Ba3 Nb2 O18 P4 (P-1) by HSE06 -> calculated least direct gap 4.91 eV
Ba2AgInO4 (P4/mmm) by HSE06 -> calculated least direct gap 3.20 eV
Na3BiMg2O6 (C2/m) by r2SCAN -> calculated least direct gap 2.79 eV
Ba2 O5 W1 (Pnma) by HSE06 -> calculated least direct gap 4.32 eV, calculated band gap with spin-orbit coupling 4.25 eV; vs experiment: band gap = 3.9 eV (powder, UV-vis diffuse reflectance)
Ca2Zn2P3 (C2/m) by r2SCAN -> calculated least direct gap 0.65 eV
Si1 Te3 (P2₁/c) by HSE06 -> calculated least direct gap 1.70 eV, calculated band gap with spin-orbit coupling 1.63 eV
lanthanum zirconium oxide (Cmc2₁) by HSE06 -> calculated least direct gap 5.39 eV, density 5.84 g/cm³, energy above competing phases 69 meV/atom; vs experiment: La2Zr2O7 (pyrochlore, Fd-3m): density = 6 g/cm³ (theoretical density from XRD lattice parameter, X-ray diffraction)
Ca1 Mo2 O7 (P2₁) by HSE06 -> calculated least direct gap 5.29 eV, calculated band gap with spin-orbit coupling 5.28 eV, density 3.00 g/cm³, energy above competing phases 47 meV/atom
gadolinium oxytelluride (I4/mmm) by r2SCAN -> calculated least direct gap 2.05 eV
B2 C8 Hg1 N8 (P-3m1) by HSE06+D3 -> calculated least direct gap 6.53 eV, calculated band gap with spin-orbit coupling 6.39 eV, density 2.29 g/cm³, energy above competing phases 712 meV/atom
Cs1 La1 Te3 Zn1 (Cmcm) by HSE06 -> calculated least direct gap 2.32 eV, calculated band gap with spin-orbit coupling 2.07 eV, density 4.97 g/cm³, energy above competing phases -5 meV/atom; vs experiment: band gap = 2.12 eV (orthorhombic, approximate), density = 5.248 g/cm³ (orthorhombic, 153 K, calculated from X-ray cell)
Ag2InAlTe4 (I-4) by HSE06 -> calculated least direct gap 1.47 eV, calculated band gap with spin-orbit coupling 1.25 eV
cinnabar-type mercury(II) telluride by HSE06 -> calculated least direct gap 1.19 eV; vs experiment: HgTe (F-43m): band gap = 0 eV (a semimetal, at an unstated temperature)
calcium fluosilicate (R-3) by HSE06 -> calculated least direct gap 10.20 eV
Ag1 Hg2 In1 Se4 (I-42m) by HSE06 -> calculated least direct gap 0.36 eV
K3Tl(TeO3)2 (P3) by HSE06 -> calculated least direct gap 3.89 eV